With PBE, we obtain for FeCo₂Si (Fm3̄m) a largest atomic spin magnetic moment of 2.780 μ_B, a Voigt-Reuss-Hill Poisson ratio ν_VRH of 0.329, a speed of sound (longitudinal, polycrystalline) of 6.381 km s⁻¹, a transverse sound velocity vt of the polycrystalline aggregate of 3.225 km s⁻¹ and a Debye temperature ΘD from the average sound velocity of 482.6 K. Experiment gives it an ordered moment of 2.6 μB (L2_1 full Heusler, for Fe, 300 K, XMCD at L2).
With revPBE, we obtain for PbVCs₂Cl₆ (Fm3̄m) (keeping the Cs₂VPbBr₆ lattice) a largest atomic spin magnetic moment of 2.930 μ_B.
With PBE, we obtain for NiAs-type manganese(II) selenide (P6₃/mmc) (biaxially strained by -2% in the (0001) plane) a largest atomic spin magnetic moment of 3.881 μ_B, a strain energy of 5.843 meV/atom and a mean in-plane stress σ∥ (positive = tensile) of -2.024 GPa.
Calculations on V₂Ta₂Sr₅O₁₅ (P3̄m1) with r2SCAN yield a largest atomic spin magnetic moment of 0.000 μ_B.
Calculations on chromium niobate (Cmmm) (ferromagnetic order) with PBE (remark: doubtful) yield a largest atomic spin magnetic moment of 2.326 μ_B.
Calculations on Sr2NiWO6 (I4/m) with PBE0 (remark: not the ground state) yield a largest atomic spin magnetic moment of 1.738 μ_B. As measured, Sr2NiWO6 (I4/m) has an ordered moment of 1.9 μB (for Ni, give or take 0.2, at 1.5 K, by neutron diffraction, on a powder).
Calculations on ZnNiO₂ (P1) with HSE06 yield a largest atomic spin magnetic moment of 1.671 μ_B.
With r2SCAN, we obtain for CrAg₂Cs₂O₄ (C2/m) a largest atomic spin magnetic moment of 2.960 μ_B.
Calculations on Ga₉Fe₂Eu (P6/mmm) with PBE+U yield a largest atomic spin magnetic moment of 6.750 μ_B.
With PBE, we obtain for AuFeV2O7 (C2) (+1.5% biaxial strain in the (001) plane) a largest atomic spin magnetic moment of 3.926 μ_B, a strain energy of 1.638 meV/atom and a mean in-plane stress σ∥ (positive = tensile) of 1.524 GPa.
Calculations on MnCdAu₂Cl₆ (R3) with HSE03 yield a largest atomic spin magnetic moment of 4.542 μ_B.
Calculations on Ni₂K₂O₃F₂ (C2/m) with r2SCAN yield a largest atomic spin magnetic moment of 1.810 μ_B.